Computed values

rev-vdW-DF2 gives Mo4Se5S3 [Cm] (-0.5% uniaxial strain along [010]) a volume of 19.5 Å³ per atom. MACE-MPA-0 (machine-learned potential) gives monoclinic Co1 Fe1 K2 Se4 [C2] (+2.4% biaxial strain in the (001) plane) a volume of 27.8 Å³ per atom. SevenNet-0 (machine-learned potential) predicts that monoclinic ordered Ga0.375Al0.625N [Pm] has a volume of 11.0 Å³ per atom. PET-OMAD-S+D3(BJ) (machine-learned potential) predicts that 4H-SiC [P63mc] (+1.2% biaxial strain in the (0001) plane) has a volume of 10.4 Å³ per atom. Experimentally, unstrained SiC (24-layer polytype, R3m) has a volume of 10.37 Å³/atom (diffraction). WC gives rhombohedral Al1 Ga1 N1 P1 [R3m] (at 10 GPa) a volume of 14.2 Å³ per atom. PET-OMat-S (machine-learned potential) predicts that rhombohedral ordered Cd0.5Hg0.5S [R3m] has a volume of 26.6 Å³ per atom. PBEsol predicts that trigonal Al2 C4 Hf3 Nb3 [P3m1] has a volume of 14.0 Å³ per atom. SevenNet-0 (machine-learned potential) gives monoclinic Mo3 Nb1 [P2/m] a volume of 16.5 Å³ per atom. PET-OMat-S (machine-learned potential) gives rhombohedral Fe1 La2 O6 Sc1 [R-3] (at 5 GPa) a volume of 12.1 Å³ per atom. PBE predicts that BaCaHg2O4 [P4/mmm] has a volume of 17.3 Å³ per atom. PBEsol gives monoclinic H2 Hg1 In1 O2 [C2] a volume of 13.0 Å³ per atom. PBE+D3(BJ) predicts that ZrS2 [P63mc] has a volume of 22.1 Å³ per atom. MACE-MPA-0 (machine-learned potential) gives HfGeSi2O8 [P3m1] (at 1.5 GPa) a volume of 20.9 Å³ per atom. PET-MAD-S 1.6 (machine-learned potential) gives trigonal Al1 Ga3 N3 P1 [P3m1] (+0.75% biaxial strain in the (0001) plane) a volume of 13.3 Å³ per atom. SevenNet-0 (machine-learned potential) gives ZrO2 [P42/nmc] a volume of 11.8 Å³ per atom. In the lab, it shows a volume of 11.13 Å³/atom (diffraction). PBEsol gives trigonal ordered Sn0.25Ge0.375Si0.375 [P3m1] (at 2 GPa) a volume of 23.7 Å³ per atom.